YPt7Si2 (space group I4/mmm) was studied in the Boltzmann equation for a metal (on r2SCAN's electron-phonon coupling, with PBEsol's spin-orbit correction), where its mean free path of electrons at 300 K in r2SCAN, with any correction for spin-orbit coupling equals 20.1 nm, its phonon-limited resistivity at 300 K in r2SCAN, with any correction for spin-orbit coupling equals 12.14 μΩ cm, its resistivity at 300 K of a square wire 8 nm wide in r2SCAN, with any correction for spin-orbit coupling equals 30.9 μΩ cm, its Drude lifetime of the electrons at 300 K equals 26.4 fs, its ratio of the highest to the lowest resistivity by direction in r2SCAN, with any correction for spin-orbit coupling equals 1.72 and its phonon-limited resistivity at 300 K along the best direction in r2SCAN, with any correction for spin-orbit coupling equals 10.45 μΩ cm.

Within phonons alone in r2SCAN, at 300 K, BaPdSi2 (space group Pmmn) is found to have a mean free path of electrons at 300 K in r2SCAN, with any correction for spin-orbit coupling of 7.9 nm and a phonon-limited resistivity at 300 K of 27.37 μΩ cm.

Within phonons alone in r2SCAN, at 300 K, ScTiN2 (space group R-3m) is found to have a mean free path of electrons at 300 K in r2SCAN, with any correction for spin-orbit coupling of 6.9 nm and a phonon-limited resistivity at 300 K of 15.00 μΩ cm.

Ti2ZnN (space group Cmcm) was studied in phonons alone in r2SCAN, at 300 K, where its mean free path of electrons at 300 K in r2SCAN, with any correction for spin-orbit coupling equals 3.8 nm and its phonon-limited resistivity at 300 K in r2SCAN, with any correction for spin-orbit coupling equals 54.54 μΩ cm.

Cu7Ag (space group Fm-3m) was studied in phonons alone in r2SCAN, at 300 K, where its mean free path of electrons at 300 K in r2SCAN, with any correction for spin-orbit coupling equals 34.6 nm and its phonon-limited resistivity at 300 K in r2SCAN, with any correction for spin-orbit coupling equals 2.19 μΩ cm.

Y2AsS (space group R-3m) was studied in phonons alone in r2SCAN, at 300 K, where its mean free path of electrons at 300 K in r2SCAN, with any correction for spin-orbit coupling equals 9.8 nm and its phonon-limited resistivity at 300 K in r2SCAN, with any correction for spin-orbit coupling equals 17.63 μΩ cm.

Within phonons alone in r2SCAN, at 300 K, MgZr3O (space group Cmcm) is found to have a mean free path of electrons at 300 K in r2SCAN, with any correction for spin-orbit coupling of 3.9 nm and a phonon-limited resistivity at 300 K of 53.20 μΩ cm.

Within the Boltzmann equation for a metal (on r2SCAN's electron-phonon coupling, with PBEsol's spin-orbit correction), HfTa2N (space group P4/nmm) is found to have a mean free path of electrons at 300 K in r2SCAN, with any correction for spin-orbit coupling of 3.5 nm, a phonon-limited resistivity at 300 K in r2SCAN, with any correction for spin-orbit coupling of 37.66 μΩ cm, a resistivity at 300 K of a square wire 8 nm wide in r2SCAN, with any correction for spin-orbit coupling of 43.8 μΩ cm, a Drude lifetime of the electrons at 300 K in r2SCAN, with any correction for spin-orbit coupling of 6.7 fs, a ratio of the highest to the lowest resistivity by direction in r2SCAN, with any correction for spin-orbit coupling of 1.83 and a phonon-limited resistivity at 300 K along the best direction in r2SCAN, with any correction for spin-orbit coupling of 31.98 μΩ cm.

Sn2Te2Se (space group R-3m) was studied in the Boltzmann equation for a metal (on r2SCAN's electron-phonon coupling, with PBEsol's spin-orbit correction), where its mean free path of electrons at 300 K in r2SCAN, with any correction for spin-orbit coupling equals 2.9 nm, its phonon-limited resistivity at 300 K equals 117.42 μΩ cm, its resistivity at 300 K of a square wire 8 nm wide in r2SCAN, with any correction for spin-orbit coupling equals 122.7 μΩ cm, its Drude lifetime of the electrons at 300 K in r2SCAN, with any correction for spin-orbit coupling equals 4.9 fs, its ratio of the highest to the lowest resistivity by direction in r2SCAN, with any correction for spin-orbit coupling equals 1.70 and its phonon-limited resistivity at 300 K along the best direction in r2SCAN, with any correction for spin-orbit coupling equals 101.33 μΩ cm.

Within phonons alone in r2SCAN, at 300 K, Sc2AsSe (space group P63/mmc) is found to have a mean free path of electrons at 300 K in r2SCAN, with any correction for spin-orbit coupling of 6.7 nm and a phonon-limited resistivity at 300 K of 26.55 μΩ cm.

Within phonons alone in r2SCAN, at 300 K, ScRh6SiP3 (space group P-6) is found to have a mean free path of electrons at 300 K in r2SCAN, with any correction for spin-orbit coupling of 1.7 nm and a phonon-limited resistivity at 300 K in r2SCAN, with any correction for spin-orbit coupling of 163.77 μΩ cm.

Experiment gives YBi (Fm-3m) a resistivity of 20 μΩ cm (single crystal, 300 K, four-probe). rocksalt YBi was studied in the Boltzmann equation for a metal (on r2SCAN's electron-phonon coupling, with PBEsol's spin-orbit correction), where its mean free path of electrons at 300 K in r2SCAN, with any correction for spin-orbit coupling equals 22.3 nm, its phonon-limited resistivity at 300 K equals 32.90 μΩ cm, its resistivity at 300 K of a square wire 8 nm wide in r2SCAN, with any correction for spin-orbit coupling equals 104.8 μΩ cm, its Drude lifetime of the electrons at 300 K in r2SCAN, with any correction for spin-orbit coupling equals 33.5 fs, its ratio of the highest to the lowest resistivity by direction in r2SCAN, with any correction for spin-orbit coupling equals 1.00 and its phonon-limited resistivity at 300 K along the best direction in r2SCAN, with any correction for spin-orbit coupling equals 32.90 μΩ cm.

Within the Boltzmann equation for a metal (on r2SCAN's electron-phonon coupling, with PBEsol's spin-orbit correction), LuZr2N3 (space group Immm) is found to have a mean free path of electrons at 300 K in r2SCAN, with any correction for spin-orbit coupling of 6.6 nm, a phonon-limited resistivity at 300 K of 15.64 μΩ cm, a resistivity at 300 K of a square wire 8 nm wide in r2SCAN, with any correction for spin-orbit coupling of 23.0 μΩ cm, a Drude lifetime of the electrons at 300 K in r2SCAN, with any correction for spin-orbit coupling of 6.7 fs, a ratio of the highest to the lowest resistivity by direction in r2SCAN, with any correction for spin-orbit coupling of 1.35 and a phonon-limited resistivity at 300 K along the best direction in r2SCAN, with any correction for spin-orbit coupling of 14.15 μΩ cm.

SrBi3 (space group Pm-3m) was studied in the Boltzmann equation for a metal (on r2SCAN's electron-phonon coupling, with PBEsol's spin-orbit correction), where its mean free path of electrons at 300 K in r2SCAN, with any correction for spin-orbit coupling equals 2.0 nm, its phonon-limited resistivity at 300 K in r2SCAN, with any correction for spin-orbit coupling equals 91.26 μΩ cm, its resistivity at 300 K of a square wire 8 nm wide in r2SCAN, with any correction for spin-orbit coupling equals 102.6 μΩ cm, its Drude lifetime of the electrons at 300 K in r2SCAN, with any correction for spin-orbit coupling equals 2.0 fs, its ratio of the highest to the lowest resistivity by direction in r2SCAN, with any correction for spin-orbit coupling equals 1.00 and its phonon-limited resistivity at 300 K along the best direction in r2SCAN, with any correction for spin-orbit coupling equals 91.26 μΩ cm.

Within phonons alone in r2SCAN, at 300 K, SrAg6Si2 (space group P4/mmm) is found to have a mean free path of electrons at 300 K in r2SCAN, with any correction for spin-orbit coupling of 14.4 nm and a phonon-limited resistivity at 300 K of 11.16 μΩ cm.

Within phonons alone in r2SCAN, at 300 K, Nb2B (space group I4/m) is found to have a mean free path of electrons at 300 K in r2SCAN, with any correction for spin-orbit coupling of 4.7 nm and a phonon-limited resistivity at 300 K of 29.05 μΩ cm.

Within the Boltzmann equation for a metal (on r2SCAN's electron-phonon coupling, with PBEsol's spin-orbit correction), SrZnIn2Sn (space group I4mm) is found to have a mean free path of electrons at 300 K in r2SCAN, with any correction for spin-orbit coupling of 9.4 nm, a phonon-limited resistivity at 300 K of 35.41 μΩ cm, a resistivity at 300 K of a square wire 8 nm wide in r2SCAN, with any correction for spin-orbit coupling of 56.8 μΩ cm, a Drude lifetime of the electrons at 300 K in r2SCAN, with any correction for spin-orbit coupling of 10.0 fs, a ratio of the highest to the lowest resistivity by direction in r2SCAN, with any correction for spin-orbit coupling of 2.48 and a phonon-limited resistivity at 300 K along the best direction in r2SCAN, with any correction for spin-orbit coupling of 28.36 μΩ cm.

Within phonons alone in r2SCAN, at 300 K, Cu8Si (space group I4/mmm) is found to have a mean free path of electrons at 300 K in r2SCAN, with any correction for spin-orbit coupling of 18.0 nm and a phonon-limited resistivity at 300 K in r2SCAN, with any correction for spin-orbit coupling of 4.95 μΩ cm.

Within phonons alone in r2SCAN, at 300 K, YMg3Rh (space group P21/m) is found to have a mean free path of electrons at 300 K in r2SCAN, with any correction for spin-orbit coupling of 10.4 nm and a phonon-limited resistivity at 300 K of 20.34 μΩ cm.

Y2SiSe (space group Cmcm) was studied in phonons alone in r2SCAN, at 300 K, where its mean free path of electrons at 300 K in r2SCAN, with any correction for spin-orbit coupling equals 7.0 nm and its phonon-limited resistivity at 300 K equals 38.29 μΩ cm.

Within phonons alone in r2SCAN, at 300 K, Sc2In2S (space group R-3m) is found to have a mean free path of electrons at 300 K in r2SCAN, with any correction for spin-orbit coupling of 2.9 nm and a phonon-limited resistivity at 300 K of 66.55 μΩ cm.

Hf3AlN (space group Cmcm) was studied in the Boltzmann equation for a metal (on r2SCAN's electron-phonon coupling, with PBEsol's spin-orbit correction), where its mean free path of electrons at 300 K in r2SCAN, with any correction for spin-orbit coupling equals 5.1 nm, its phonon-limited resistivity at 300 K in r2SCAN, with any correction for spin-orbit coupling equals 31.60 μΩ cm, its resistivity at 300 K of a square wire 8 nm wide in r2SCAN, with any correction for spin-orbit coupling equals 20.0 μΩ cm, its Drude lifetime of the electrons at 300 K in r2SCAN, with any correction for spin-orbit coupling equals 10.6 fs, its ratio of the highest to the lowest resistivity by direction equals 8.94 and its phonon-limited resistivity at 300 K along the best direction equals 15.20 μΩ cm.

Within the Boltzmann equation for a metal (on r2SCAN's electron-phonon coupling, with PBEsol's spin-orbit correction), MgHf3N4 (space group Pm-3m) is found to have a mean free path of electrons at 300 K in r2SCAN, with any correction for spin-orbit coupling of 7.9 nm, a phonon-limited resistivity at 300 K of 16.50 μΩ cm, a resistivity at 300 K of a square wire 8 nm wide in r2SCAN, with any correction for spin-orbit coupling of 25.0 μΩ cm, a Drude lifetime of the electrons at 300 K in r2SCAN, with any correction for spin-orbit coupling of 6.6 fs, a ratio of the highest to the lowest resistivity by direction in r2SCAN, with any correction for spin-orbit coupling of 1.00 and a phonon-limited resistivity at 300 K along the best direction in r2SCAN, with any correction for spin-orbit coupling of 16.50 μΩ cm.

Within phonons alone in r2SCAN, at 300 K, Tm5Al2O2 (space group Imma) is found to have a mean free path of electrons at 300 K in r2SCAN, with any correction for spin-orbit coupling of 3.4 nm and a phonon-limited resistivity at 300 K of 100.35 μΩ cm.

ZrNi3Zn9 (space group C2/m) was studied in phonons alone in r2SCAN, at 300 K, where its mean free path of electrons at 300 K in r2SCAN, with any correction for spin-orbit coupling equals 6.5 nm and its phonon-limited resistivity at 300 K in r2SCAN, with any correction for spin-orbit coupling equals 28.28 μΩ cm.

BaCu (space group P63/mmc) was studied in phonons alone in r2SCAN, at 300 K, where its mean free path of electrons at 300 K in r2SCAN, with any correction for spin-orbit coupling equals 11.1 nm and its phonon-limited resistivity at 300 K equals 32.08 μΩ cm.

Within phonons alone in r2SCAN, at 300 K, Y5Mg4Ru4 (space group I4/m) is found to have a mean free path of electrons at 300 K in r2SCAN, with any correction for spin-orbit coupling of 6.3 nm and a phonon-limited resistivity at 300 K of 42.90 μΩ cm.

Cu3BS4 (space group I-42m) was studied in phonons alone in r2SCAN, at 300 K, where its mean free path of electrons at 300 K in r2SCAN, with any correction for spin-orbit coupling equals 7.6 nm and its phonon-limited resistivity at 300 K in r2SCAN, with any correction for spin-orbit coupling equals 31.70 μΩ cm.

Within phonons alone in r2SCAN, at 300 K, Sc3GeS2 (space group Immm) is found to have a mean free path of electrons at 300 K in r2SCAN, with any correction for spin-orbit coupling of 10.4 nm and a phonon-limited resistivity at 300 K of 18.67 μΩ cm.

Ba3Nb4O12 (space group Im-3m) was studied in phonons alone in r2SCAN, at 300 K, where its mean free path of electrons at 300 K in r2SCAN, with any correction for spin-orbit coupling equals 12.5 nm and its phonon-limited resistivity at 300 K equals 19.03 μΩ cm.

Within phonons alone in r2SCAN, at 300 K, Rh2NbGa (space group I4/mmm) is found to have a mean free path of electrons at 300 K in r2SCAN, with any correction for spin-orbit coupling of 8.4 nm and a phonon-limited resistivity at 300 K of 32.21 μΩ cm.

Within phonons alone in r2SCAN, at 300 K, rocksalt YAs (space group Fm-3m) is found to have a mean free path of electrons at 300 K in r2SCAN, with any correction for spin-orbit coupling of 27.7 nm and a phonon-limited resistivity at 300 K of 38.22 μΩ cm.